At the DFT (PBE) level, L10 CoPt shows a cell length a of 2.690 Å, a lattice parameter c of 3.727 Å, a density ρ of 15.64 g/cm3 and a mean distance to the closest neighbouring atom of 2.663 Å. Experiment gives it a = 2.691, c = 3.684 Å (diffraction). Experiment gives CoPt (phase not stated) a density of 15.74 g/cm³ (annealed, partially ordered).